Computed values

Lu6As2PSb3 in C2/m
functional: hybrid DFT (HSE06)
calculated band gap: 0.00 eV

In-Cu compound InCu in P63/mmc, at 20 GPa
functional: AM05
calculated band gap: 0.00 eV

Rh-Pt-Ni-Cu compound RhPtNi2Cu4 in Fmm2
functional: DFT (PBEsol)
calculated band gap: 0.00 eV

MgHg4Se4Te in I-4m2
functional: hybrid DFT (HSE06)
calculated band gap: 0.23 eV

Cd3HgSe2STe in Cm
functional: hybrid DFT (HSE06)
calculated band gap: 0.84 eV

PbSn4SeTe4 in I4mm
functional: DFT (r2SCAN)
calculated band gap: 0.26 eV

magnesium cadmium tin phosphide (MgCdSn2P4) in I-4
functional: hybrid DFT (HSE06)
calculated band gap: 1.67 eV

Si5C in I-4m2, at 2.5 GPa
functional: GFN1-xTB (tight binding)
calculated band gap: 0.00 eV

cesium hexafluoroiodate(V) in R-3
functional: hybrid DFT (HSE06)
calculated band gap: 5.31 eV

In-Zn-Ga compound InZnGa6 in P4/mmm
functional: hybrid DFT (HSE06)
calculated band gap: 0.00 eV

AgAlGeSe2S2 in C2
functional: hybrid DFT (HSE06)
calculated band gap: 2.78 eV

Au10ZnAg in C2/m
functional: WC
calculated band gap: 0.00 eV

LaCuS2 in Pmma
functional: PBEsol0
calculated band gap: 1.74 eV

alpha-cristobalite GeO2 in P41212
functional: hybrid DFT (HSE06)
calculated band gap: 5.35 eV
experiment: GeO2 (rutile, P42/mnm): band gap = 4.6 eV (single crystal, spectroscopic ellipsometry)

CdBiO2I in I4mm
functional: DD-r²SCANH
calculated band gap: 2.92 eV
experiment: CdBiO2I (alloy, I4/mmm): band gap = 2.52 eV (nanostructure, optical absorption edge)

Te2Se in R3m, (0001) biaxial strain, ε∥ = +2.4%, ε⊥ = 0
functional: MN15
calculated band gap: 1.56 eV

hafnium germanate in I-4m2
functional: DFT (PBEsol)
calculated band gap: 2.99 eV

Hf-Pd-Ga compound HfPdGa in P-6m2
functional: SG4
calculated band gap: 0.00 eV

hafnium titanium niobium selenide (HfTiNb2Se8) in C2/m
functional: HSE06+D3(BJ)
calculated band gap: 0.00 eV

scandium gallium nitride (Sc7GaN8) in P4/mmm, at the lattice parameters of Sc7InN8
functional: PBE0
calculated band gap: 1.77 eV

Pb5S2Se3 in Immm
functional: rev-vdW-DF2
calculated band gap: 0.27 eV

indium gallium aluminum phosphide (In2GaAl2P5) in R3m
functional: HISS
calculated band gap: 2.22 eV

cadmium mercury sulfide (CdHgS2) in Pmc21, at the lattice parameters of MgHgS2
functional: DFT (PBEsol)
calculated band gap: 0.33 eV

K3H2F in Immm
functional: r²SCAN+D3(BJ)
calculated band gap: 4.26 eV